DFT results

According to GGA-PBE, rhombohedral NiS has a volume of 14 Å³/atom. In the lab, it shows a volume of 13.96 Å³/atom (diffraction). According to GGA-PBEsol, PtNiAl3 in P3m1 has an energy of formation of -0.8 eV/atom. At the GGA-PBE level, titanium oxide (TiO₂) in Fd-3m shows an energy of formation of -3.0 eV/atom. In the lab, TiO2 (phase not stated) shows a formation enthalpy of -944.7 kJ/mol (from enthalpy of combustion of the metal). At the GGA-PBE level, CoFe2O4 in Fd-3m (-1% biaxial strain in the (001) plane) shows a density of states within about 0.4 eV of the Fermi level of 0.759 states/eV per atom, a spin polarisation near the Fermi level of -95.07 % and a largest spin moment on one atom of 2.258 μB. At the GGA-PBE level, lead tin titanium oxide (Pb₂SnTiO₆) in R3m shows a calculated band gap of 2.6 eV. According to GGA-PBE, Ge3Si3N8 in Imm2 (+1.5% shear strain between [001] and [010]) has a mean electron mass of 0.37 m_e. At the RPBE level, titanium antimonide (TiSb) in P6₃/mmc (remark: doubtful: it includes the strain energy of another functional's geometry) shows an energy of formation of -0.4 eV/atom. At the vdW-DF-C09 level, Cl₂NbP₂Sb in P3m1 (remark: doubtful: it includes the strain energy of another functional's geometry) shows an energy of formation of -0.5 eV/atom. At the GGA-PBE level, cobalt silicide (Co₂Si) in I4/mmm (constrained to the Pt₂Si lattice) shows a calculated band gap of 0.0 eV. In the lab, unstrained Co2Si (Pnma) shows a band gap of 0 eV (metallic, no gap). According to GGA-PBE, β-CN₂Sr in R-3m has a lowest optical phonon at the zone centre (negative if imaginary) of 189.0 cm⁻¹, a mean electronic relative permittivity of 3.149, a long-wavelength refractive index (mean over directions) of 1.775 and a birefringence (extraordinary less ordinary index) of 0.444. At the GGA-PBEsol level, yttrium scandium indium nitride (YSc₂InN₄) in I-4m2 (uniaxial strain ε = -2% along [110]) shows a lowest optical phonon at the zone centre (negative if imaginary) of 140.0 cm⁻¹. According to mBJ, ordered Ge₀.₅Sn₀.₅TiO₃ in P4/mmm has a calculated smallest direct gap of 1.811 eV. At the PET-MAD-S 1.6 (machine-learned potential) level, hafnium tungsten oxide (HfWO₄) in Pc shows a bulk modulus of 226 GPa. According to GGA-PBEsol, hafnium titanium oxide (Hf₂TiO₆) in I4/mmm (pressurized to 4 GPa) has a calculated band gap of 1.5 eV. According to GW (G0W0 from PBEsol), rutile GeO₂ in P4₂/mnm has a calculated smallest direct gap of 3.666 eV. In experiments on GeO2 (P42/mnm), the band gap is 4.68 eV (rutile, 10 K, optical absorption). According to MACE-MPA-0 (machine-learned potential), cubic Br₃PbRb in Pm-3m has a bulk modulus of 20 GPa. According to GGA-PBE, iridium copper fluoride (IrCuF₈) in Imm2 (uniaxial strain ε = -0.75% along [100]) (remark: doubtful: the gap is so narrow that the bands may be crossed or inverted) has a calculated band gap of 0.1 eV. At the LDA level, ordered Mg₀.₄Zn₀.₆O in Imm2 (-0.75% (001) biaxial strain) shows a volume of 11 Å³/atom. According to GGA-PBE, Mn2PBr in Cm (-2% uniaxial strain along [100]) has a net moment of 0.0 μB/atom. At the GGA-PBEsol level, BaHfO₆SnSr in Pmmm shows an energy of formation of -2.9 eV/atom. At the PET-OMat-S (machine-learned potential) level, B₂CS in R3m shows a volume of 9 Å³/atom. According to GGA-PBE, 3R-AlCuO₂ (-0.8% (0001) biaxial strain) (remark: doubtful) has a hole mass (harmonic mean over directions) of 2.044 m_e. In experiments on unstrained AlCuO2 (delafossite 3R, R-3m), the hole mass is 0.9 m_e (single crystal, in the basal plane, 300 K, ARPES). According to MACE-MPA-0+D3(BJ) (machine-learned potential), delafossite AgInO2 in R-3m has a shear modulus (Hill average) of 31.92 GPa, a Young's modulus (Hill average) of 86.92 GPa, an elastic constant C11 of 144.6 GPa, an elastic constant C12 of 57.88 GPa, an elastic constant C13 of 74.27 GPa and an elastic constant C33 of 293.3 GPa. According to r2SCAN+D3(BJ), 3C-CSi has a calculated smallest direct gap of 5.083 eV. As measured, CSi (F-43m) has a smallest direct gap of 6.0 eV (cubic, 300 K). At the GFN1-xTB (tight binding) level, ordered Sn₀.₄Si₀.₁Ge₀.₅ in Imm2 (-1.5% (001) biaxial strain) shows an energy relative to the unstrained cell of 3.001 meV/atom and a mean in-plane stress, positive in tension of -1.185 GPa. According to GGA-PBE, GeSiO4 in I-4 has a calculated band gap of 4.5 eV. At the PET-OMat-S (machine-learned potential) level, AlC₄SiTi₆ in P-6m2 (+3% (0001) biaxial strain) shows a volume of 13 Å³/atom. At the MACE-MPA-0 (machine-learned potential) level, ordered PdNiSi₀.₅Ge₁.₅ in Pm (+1% (001) biaxial strain) shows an energy relative to the unstrained cell of 1.546 meV/atom and a mean in-plane stress, positive in tension of 1.673 GPa. According to PBE+D4, ordered Ga₀.₅Al₀.₅As₀.₅Sb₀.₅ in R3m (remark: doubtful) has a shear modulus (Hill average) of 32.10 GPa, a Young's modulus (Hill average) of 81.44 GPa, an elastic constant C11 of 104.3 GPa, an elastic constant C12 of 39.23 GPa, an elastic constant C13 of 30.49 GPa and an elastic constant C33 of 119.0 GPa. At the PBE+D3 level, ordered AlP₀.₅As₀.₅ in R3m shows a volume of 22 Å³/atom. According to PBE+U, K4Ni2VO6 in C2/m has a largest spin moment on one atom of 0.940 μB. At the GGA-PBE level, K2TiWO6 in R3m shows a density of 5.297 g/cm³, a mean distance to the nearest neighbour of 2.033 Å, a lattice constant a of 5.632 Å, a lattice constant c of 13.90 Å and a mean distance from the K site to its 6 nearest neighbours of 2.784 Å.